First-principles data

DFT-PBE gives LuY₃Si₆N₈O₆ in #8 (remark: doubtful: it includes the strain energy of another functional's geometry) a formation energy from the elements of -2.00 eV per atom.
PET-OMAD-S (machine-learned potential) predicts that SnSi4Ge5 in I-4m2 (+2% uniaxial strain along [001]) has a volume of 22.7 Å3/atom.
PET-OMAD-S (machine-learned potential) gives ordered NiSi₀.₂₅Ge₀.₇₅ in #6 (under biaxial strain of -0.8% in the (100) plane) an E_strained − E_unstrained of 0.760 meV atom⁻¹ and a ⟨σ_∥⟩ (tension positive) of -1.204 GPa.
DFT-r2SCAN predicts that an ultrathin sheet of Bi₂MnSe₂Te₂ has a net magnetization of 0.71 μB per atom.
TPSS predicts that Ba2FeNbO6 in P4/mmm (P4/mmm order with 33% unlike pairs) has a DOS within ~0.4 eV of E_F of 0.204 states/eV per atom, a spin polarization ratio near the Fermi energy of -43.32 % and a maximum site-projected spin moment of 3.456 μB.
PBEsol0 gives GaTlSSe in #156 (under biaxial strain of +2.25% in the (0001) plane) (remark: doubtful: the step to a band edge, which was taken from another method's bands, may not hold here) a calculated E_g^dir of 0.912 eV.
EAM (force field) predicts that PtCu in #123 (+2.25% shear deformation between [100] and [001]) has an E_strained − E_unstrained of 1.797 meV atom⁻¹ and a shearing stress (τ) of 1.918 GPa.
PET-MAD-S 1.6+D3(BJ) (machine-learned potential) gives K₂SiF₆ (potassium hexafluorosilicate) in #225 (under biaxial strain of -1% in the (111) plane) a volume of 13.9 Å3/atom. Experimentally, unstrained K2SiF6 (Fm-3m) has a volume of 14.99 Å³/atom (diffraction).